Simulation summary

Task: estimate the PET-OMat-S (machine-learned potential) result for hexagonal InAlO3 (space group P63/mmc, no. 194) (remark: without LO-TO splitting).
Answer: highest Γ-point phonon frequency 743 cm^-1

Task: estimate the LDA result for cubic Na3BiSe4 (space group I-43m, no. 217) (remark: without LO-TO splitting).
Answer: highest Γ-point phonon frequency 211 cm^-1

Task: estimate the PBE result for hexagonal zinc(II) sulfide (applied [11-20]–[1-100] shear of +2.4%) (remark: without LO-TO splitting).
Answer: highest Γ-point phonon frequency 322 cm^-1
Experiment gives unstrained ZnS (F-43m) a highest zone-centre phonon of 278 cm⁻¹ (at 16 K, by Raman scattering).

Q: What does PBE give for tetragonal PdFe (space group P4/mmm, no. 123) (constrained to the NiFe lattice) (remark: without LO-TO splitting)?
A: The highest Γ-point phonon frequency is 349 cm^-1.

Q: What does GFN1-xTB (tight binding) give for hexagonal silicon carbide (SiC) (space group P63/mmc, no. 194) (8 GPa) (remark: doubtful: it relaxed to a cell whose proportions differ from the given one's by over 8%; without LO-TO splitting)?
A: The highest Γ-point phonon frequency is 934 cm^-1.
Experiment gives SiC (3C (zinc blende), F-43m) at ambient pressure a highest zone-centre phonon of 797.5 cm⁻¹ (292 K, FTIR reflectance).

Task: estimate the PBE result for orthorhombic thallium lead iodide (TlPbI3) (space group Cmcm, no. 63) (applied [001]–[100] shear of +3%) (remark: without LO-TO splitting).
Answer: highest Γ-point phonon frequency 97 cm^-1

Q: What does PBEsol give for tetragonal LaNbC2 (space group P4/mmm, no. 123) (remark: without LO-TO splitting)?
A: The highest Γ-point phonon frequency is 577 cm^-1.

Q: What does PET-OMAD-S+D3(BJ) (machine-learned potential) give for cubic Li2NaAs (space group Fm-3m, no. 225) (remark: without LO-TO splitting)?
A: The highest Γ-point phonon frequency is 358 cm^-1.

Q: What does PBE give for orthorhombic ordered AlP0.5As0.25Sb0.25 (space group Pmm2, no. 25) (uniaxial [100] strain of +1.5%) (remark: without LO-TO splitting)?
A: The highest Γ-point phonon frequency is 387 cm^-1.

Q: What does PET-OMAD-S (machine-learned potential) give for monoclinic ordered Mg0.5Zn0.5WO4 (space group P2, no. 3) (remark: without LO-TO splitting)?
A: The highest Γ-point phonon frequency is 887 cm^-1.

Task: estimate the PBE+D3(BJ)-ATM result for rutile titania (remark: without LO-TO splitting).
Answer: highest Γ-point phonon frequency 790 cm^-1
When it is measured, the highest zone-centre phonon is 826 cm⁻¹ (rutile, B2g, highest Raman-active mode).

Q: What does GFN1-xTB (tight binding) give for trigonal GaAl2As3 (space group P3m1, no. 156) (remark: without LO-TO splitting)?
A: The highest Γ-point phonon frequency is 348 cm^-1.

Q: What does PET-OMAD-S (machine-learned potential) give for monoclinic ordered Cd0.75Hg0.25Te0.5Se0.5 (space group Pm, no. 6) (remark: without LO-TO splitting)?
A: The highest Γ-point phonon frequency is 178 cm^-1.

Task: estimate the r2SCAN result for CaF2-type PtGa2 (remark: without LO-TO splitting).
Answer: highest Γ-point phonon frequency 166 cm^-1

Task: estimate the MACE-MPA-0 (machine-learned potential) result for cubic SnPb3Se4 (space group Pm-3m, no. 221) (remark: without LO-TO splitting).
Answer: highest Γ-point phonon frequency 85 cm^-1

Q: What does PBEsol give for a nanosheet of ZrPtS4 (-1% in-plane uniaxial strain perpendicular to the shortest lattice vector) (remark: without LO-TO splitting)?
A: The highest Γ-point phonon frequency is 339 cm^-1.

Task: estimate the r2SCAN result for cubic BaBrI (space group F-43m, no. 216) (8 GPa) (remark: without LO-TO splitting).
Answer: highest Γ-point phonon frequency 136 cm^-1

Task: estimate the PBE+D3(BJ) result for tetragonal stannous oxide (biaxially strained by -0.8% in the (100) plane) (remark: without LO-TO splitting).
Answer: highest Γ-point phonon frequency 452 cm^-1

Q: What does MACE-MPA-0 (machine-learned potential) give for tetragonal InAuO (space group P4/mmm, no. 123) (remark: without LO-TO splitting)?
A: The highest Γ-point phonon frequency is 277 cm^-1.

Q: What does PBE give for rutile-type zirconium oxide (remark: without LO-TO splitting)?
A: The highest Γ-point phonon frequency is 749 cm^-1.
When ZrO2 (monoclinic, P21/c) is measured, the highest zone-centre phonon is 757 cm⁻¹ (highest Raman-active mode, Raman spectroscopy).

Q: What does PBE give for WC-type molybdenum mononitride (space group P-6m2, no. 187) (biaxially strained by +1.5% in the (0001) plane) (remark: without LO-TO splitting)?
A: The highest Γ-point phonon frequency is 467 cm^-1.

Q: What does PET-MAD-S 1.6 (machine-learned potential) give for rock-salt ScBi (space group Fm-3m) (-0.5% uniaxial strain along [111]) (remark: without LO-TO splitting)?
A: The highest Γ-point phonon frequency is 181 cm^-1.

Q: What does GFN1-xTB (tight binding) give for orthorhombic ordered Ge0.125Si0.875 (space group Pmm2, no. 25) (applied [100]–[010] shear of +1.5%) (remark: without LO-TO splitting)?
A: The highest Γ-point phonon frequency is 442 cm^-1.

Task: estimate the GFN1-xTB (tight binding) result for tetragonal ordered AlP0.2As0.8 (space group I-4, no. 82) (biaxially strained by -4.5% in the (001) plane) (remark: without LO-TO splitting).
Answer: highest Γ-point phonon frequency 435 cm^-1